Calculated properties

formula, symmetry, case, method, calculated band-gap energy [eV], measured
Ca₂MnO₃ (calcium manganese oxide), "P3̄m1, no. 164", -, optB88-vdW, 0.86, -
In₃Ga₂PAs₄, "Imm2, no. 44", -, r2SCAN+SOC, 0.34, -
CdHgZn2S4, P-42m, -, GLLB-SC, 1.99, -
Ta-Cr compound TaCr₇, "I4/mmm, no. 139", -, HSE, 0.00, -
Mg₃Zn₂S₃Se₂, "R3m, no. 160", "-2.25% uniaxial strain along [1-100], other dimensions held", AM05+U, 2.26, -
InGaS2Te, Cc, -, HSE, 2.58, -
SrNiSn₂Ge (strontium nickel tin germanide), "I4mm, no. 107", -, HSE, 0.00, -
Zn6SeO5, P31m, -, DD-RSH-CAM, 3.21, -
KAlO2, Pna21, on the lattice of AgAlO2, HSE, 6.23, -
InGa₂N₃ (indium gallium nitride), "Imm2, no. 44", -, SCAN0, 2.75, -
WNb2CN2, Amm2, -, PBEsol+DMFT, 0.00, -
Sn₃Ge₄C, "P3m1, no. 156", at 3 GPa, rev-vdW-DF2, 0.00, -
Hf₂InN (hafnium indium nitride), "R3̄m, no. 166", -, HSE12s, 0.00, -
Ta-Cu-Ir-Al compound Ta₂Cu₃IrAl₂, "P4mm, no. 99", on the lattice of Ta2Ru3IrAl2, vdW-DF-cx, 0.00, -
SrYRu2Ge2, P4mm, on the lattice of SrCaRu2Ge2, HSE, 0.00, -
Al-Ag-Cu compound AlAgCu₄, "F4̄3m, no. 216", -, HSE, 0.00, -
ordered CdSe₀.₁₂₅Te₀.₈₇₅, "P4̄2m, no. 111", on the lattice of Hg8SeTe7, r²SCAN, 1.07, -
HgZn₂Te₃ (mercury zinc telluride), "C2, no. 5", -, r2SCAN+D3(BJ), 0.86, -
BrCl, "Cmcm, no. 63", "+1% biaxial strain in the (100) plane, other dimensions held", HSE06+D3, 3.17, -
xenotime-type LuPO₄, -, -, DD-RSH-CAM+SOC, 10.21, optical gap 8.6 eV (host exciton creation energy)
α-B, -, -, HSE, 2.16, B (phase not stated): band gap 1.55 eV (298 K)
InVO4, Cmcm, -, M05-2X, 8.30, -
Ta-In compound Ta₇In, "Fm3̄m, no. 225", -, HSE, 0.00, -
AlSiP, R3m, +0.75% biaxial strain in the (11-20) plane, HSE, 1.71, -